According to r²SCAN+D3(BJ), an isolated sheet of WMoS$_4$ in Cmm2 (4-layer slab) has a calculated direct gap E$_g$,dir of 1.806 eV. In experiments on bulk Mo0.5W0.5S2 (alloy, 2H, P63/mmc), the smallest direct gap is 1.94 eV (80 K, reflectance spectroscopy). According to HSEsol, the (110) facet of Cs$_2$ZrCl$_4$Br$_2$ in C2/m (t$_{film}$ = 12.7 Å) has a calculated direct gap E$_g$,dir of 4.503 eV. According to HISS, the (001) facet of LiGaSi$_2$O$_6$ in C2/c (t$_{film}$ = 7.4 Å) has a calculated direct gap E$_g$,dir of 4.939 eV. At the HSE06 level, the (001) facet of NaSO$_4$ in P$\bar{1}$ (t$_{film}$ = 11.5 Å) shows a calculated direct gap E$_g$,dir of 6.787 eV. At the HISS+SOC level, the (100) facet of NaCa$_3$Bi$_2$H in Immm (t$_{film}$ = 4.6 Å) shows a calculated direct gap E$_g$,dir of 1.242 eV. At the PBEsol level, LaAuO in P4/nmm (remark: doubtful: the gap is so narrow that the bands may be crossed or inverted) shows a calculated direct gap E$_g$,dir of 0.508 eV. According to GW (G0W0@r²SCAN), the (100) facet of MgC$_2$ in P4$_2$/mnm (t$_{film}$ = 3.9 Å) has a calculated direct gap E$_g$,dir of 6.808 eV. At the HSE03+SOC level, the (11$\bar{2}$0) facet of Y$_2$CF$_2$ in P$\bar{3}$m1 (t$_{film}$ = 10.9 Å) shows a calculated direct gap E$_g$,dir of 1.712 eV. At the HISS+SOC level, the (11$\bar{2}$0) facet of LiNbO$_2$ in R3m (t$_{film}$ = 10.1 Å) shows a calculated direct gap E$_g$,dir of 1.221 eV. According to LDA, the (10$\bar{1}$1) facet of Mg$_2$PbF$_6$ in P$\bar{3}$1m (t$_{film}$ = 10.3 Å) has a calculated direct gap E$_g$,dir of 4.844 eV. At the PBEsol level, the (110) facet of ZrRhAs in F$\bar{4}$3m (t$_{film}$ = 4.3 Å) shows a calculated direct gap E$_g$,dir of 0.456 eV. At the HSE06 level, the (100) surface of Cd5OS4 in I-4m2 (4.1 Å film) (remark: doubtful: the cells may differ in a second way, such as a distortion that only some of them made, so their differences needn't come from the stated change) shows a calculated direct gap E$_g$,dir of 2.478 eV. At the r²SCAN level, the (010) facet of Cd$_4$HgSeTe$_4$ in Cm (t$_{film}$ = 9.1 Å) shows a calculated direct gap E$_g$,dir of 1.542 eV. According to HSE06, the (001) facet of scheelite-type ScVO$_4$ (t$_{film}$ = 10.5 Å) has a calculated direct gap E$_g$,dir of 4.130 eV. Measurements on bulk ScVO4 (I41/amd) find an optical gap of 3.49 eV (77 K, lowest band of the luminescence excitation spectrum). At the HSE12s level, the (11-20) surface of Ca2Au2PSb in P3m1 (8.9 Å film) shows a calculated direct gap E$_g$,dir of 1.166 eV. According to HISS, Cd4HgS4Te in Cm has a calculated direct gap E$_g$,dir of 1.320 eV.